Simulation summary

FeCl2, sheet, two layers, parallel, Cl over Cl | r²SCAN+rVV10 | net magnetization 1.33 μB per atom
full-Heusler Co2FeAl | r2SCAN meta-GGA | net magnetization 1.26 μB per atom [experiment: saturation moment per atom 1.24 μB (bulk)]
CsCl-type NdCd | DFT (PBEsol) | net magnetization 1.92 μB per atom
ZnCoPd6 [P-3m1], superlattice, 2/2 stacking | DFT (PBEsol) | net magnetization 0.39 μB per atom
NaTbSe2 [R-3m] | HSE06 hybrid DFT | net magnetization 1.50 μB per atom
MoAu3 [I4/mmm] | r2SCAN meta-GGA | net magnetization 0.69 μB per atom
isoferroplatinum (FePt3) | LDA (VWN) (remark: not the ground state) | net magnetization 1.03 μB per atom [experiment: FePt3 (disordered, Fm-3m): saturation moment per atom 1 μB (disordered by plastic deformation, 24.9 at.% Fe)]
Fe6SiGe [Pm-3], 1 + 1 superlattice | r2SCAN meta-GGA | net magnetization 1.96 μB per atom
Ni4CuAu [P-3m1], superlattice, 1/1 stacking | r2SCAN meta-GGA | net magnetization 0.47 μB per atom
SmInSe2 [R-3m] | DFT (PBEsol) | net magnetization 1.35 μB per atom
EuCuSeF [P4/nmm] | r2SCAN meta-GGA | net magnetization 1.75 μB per atom
Fe2CoPdNi4 [Pmma], superlattice, 2/2 stacking | AM05 | net magnetization 1.29 μB per atom
Ni2MnFe [Pmmm], 3 + 3 superlattice | DFT (PBEsol) (remark: doubtful) | net magnetization 1.07 μB per atom
CoCu3 [I4/mmm] | DFT-LDA | net magnetization 0.33 μB per atom
L12 CrPt3 [Pm-3m] | rSCAN | net magnetization 0.78 μB per atom [experiment: net moment 0.63 μB/atom (from the magnetisation, on an annealed alloy)]
Sc6Ru4FeCo [P4/mmm], superlattice, 1/1 stacking | r2SCAN meta-GGA | net magnetization 0.19 μB per atom